Calculated properties

Co4WTa (No. 164) by HSE06 -> volume 12 Å³ per atom
ordered V2In0.5Al0.5C (No. 187), external pressure of 9 GPa by r2SCAN -> volume 12 Å³ per atom
ZnNa4As2 (No. 166) by PET-MAD-S 1.6+D3(BJ) (machine-learned potential) -> volume 26 Å³ per atom
CoNb (No. 51) by MACE-MPA-0 (machine-learned potential) -> volume 14 Å³ per atom
AlAu2 (No. 15) by EAM (force field) -> volume 17 Å³ per atom
Pb7Bi2 (P-31m), -1.6% biaxial strain in the (0001) plane by PBEsol -> volume 30 Å³ per atom
SrIr2Si2 (I4/mmm), +1.5% uniaxial strain along [100] by PET-OMAD-S (machine-learned potential) -> volume 18 Å³ per atom
Al4Cu5Co (No. 156) by HSE06 (remark: doubtful: the run may have ended in a false, metastable or unconverged electronic or spin state) -> volume 14 Å³ per atom
Cr2Sc2CSi2 (No. 12), external pressure of 4 GPa by PBEsol -> volume 14 Å³ per atom
ordered Pd5Al0.5Ga0.5As (No. 139) by BEEF-vdW -> volume 16 Å³ per atom
Zn2Hg4PbCdTe8 (No. 8) by PET-OMat-S (machine-learned potential) -> volume 35 Å³ per atom
NiFe2W (No. 123), (001) plane strained biaxially by -1.6% by LDA (remark: doubtful) -> volume 11 Å³ per atom
In2MgSeSTe2 (No. 1), ordering with P1 symmetry, 50% of pairs unlike by r2SCAN -> volume 32 Å³ per atom
Y6GeTe3Se2 (No. 12) by r2SCAN -> volume 27 Å³ per atom
Sc4Sb3Se (Cmmm) by PET-OMAD-S (machine-learned potential) -> volume 23 Å³ per atom
Sc3RhCo2Ge3 (Amm2) by SevenNet-l3i5 (machine-learned potential) -> volume 16 Å³ per atom
SnY4Te4 (No. 12), (100) plane strained biaxially by +0.75% by PBEsol -> volume 31 Å³ per atom
C10H4Br2N4S4 (No. 14), external pressure of 3 GPa by r²SCAN+D3(BJ) -> volume 13 Å³ per atom; vs lab value: C10H4Br2N4S4 (P21/c) at ambient pressure: volume 15.41 Å³/atom (296 K, diffraction)
MoW5Ta6 (No. 71) by r2SCAN -> volume 17 Å³ per atom
Sr2In6Pb (P-3m1) by MACE-MPA-0 (machine-learned potential) -> volume 31 Å³ per atom
CuAg7 (No. 123), (110) plane strained biaxially by -2% by PBEsol -> volume 16 Å³ per atom
ordered FeCo2Si0.25Ge0.75 (No. 221) by r2SCAN -> volume 11 Å³ per atom
full-Heusler Co2FeGe, (001) plane strained biaxially by +2% by LDA -> volume 11 Å³ per atom
BiInCs2I6 (No. 225) by MACE-MPA-0 (machine-learned potential) -> volume 52 Å³ per atom
Ti3Ru3C4 (P3m1) by PBEsol -> volume 12 Å³ per atom
Cu2Al5 (I4/mmm), -2.25% biaxial strain in the (100) plane by PBEsol -> volume 14 Å³ per atom
Ir4MgZnAl2 (I4/mmm) by r2SCAN -> volume 14 Å³ per atom
CuNiBa6 (No. 163) by PBEsol -> volume 46 Å³ per atom
ordered Hf0.75Zr0.25S1.25Te0.75 (No. 156) by r²SCAN+rVV10 -> volume 25 Å³ per atom
indium monosulfide (No. 58) by PBEsol -> volume 23 Å³ per atom; vs lab value: volume 23.29 Å³/atom (diffraction)
Ga2TeS (P-3m1), -1.6% uniaxial strain along [1-100] by rev-vdW-DF2 -> volume 26 Å³ per atom
MoB-type tungsten monoboride, ε_[100] = +3%, uniaxial by r²SCAN+rVV10 -> volume 10 Å³ per atom; vs lab value: unstrained WB (I41/amd): volume 10.27 Å³/atom (diffraction)